Simulation summary

formula, symmetry, system, functional, remark, result, expt.
Sr2AgGa, No. 160, -, PET-OMat-S (machine-learned potential), -, elastic constant C44 5.20 GPa; Poisson's ratio (Hill average) 0.319; longitudinal speed of sound in a polycrystal 2.767 km/s; transverse speed of sound in a polycrystal 1.426 km/s; elastic Debye temperature 143.8 K, -
Nb2Ru7Co3, Pm, -, DFT (PBEsol), -, volume 13 Å³/atom, -
Sn2HgZnS4, Cm, -, GLLB-SC, -, hole mass (harmonic mean over directions) 0.702 m_e, -
Fe2In, No. 164, on the lattice of Fe2Al, LDA+SOC, -, "density of states within about 0.2 eV of the Fermi level 0.669 states/eV per atom; largest spin moment on one atom 2.093 μB; largest orbital moment on one atom, in size 0.047 μB", -
C7H8S, No. 4, at 2 GPa, rVV10, doubtful: the cell isn't fully relaxed, mean electron mass 1.15 m_e, -
Ir8Fe, No. 139, -, v2-sregTM, -, net moment 0.2 μB/atom, -
MoPd7, No. 187, -, SevenNet-l3i5 (machine-learned potential), without LO-TO splitting, top optical phonon 201 cm-1, -
BaSn7P10, P1, -, DFT (PBEsol), -, volume 25 Å³/atom, -
KAuSe, No. 129, -, DFT (r2SCAN), -, volume 26 Å³/atom, KAuSe (Cmcm): volume 29.27 Å³/atom (diffraction)
GaAl3P2As2, No. 35, -, DFT (LDA), -, volume 21 Å³/atom, -
Ga2Al2NP3, No. 8, -, PET-OMat-S (machine-learned potential), without LO-TO splitting, top optical phonon 552 cm-1, -
GeTiO3, No. 99, -, sX-LDA, -, theoretical smallest direct gap 3.999 eV; median energy of the optical transitions 7.876 eV, -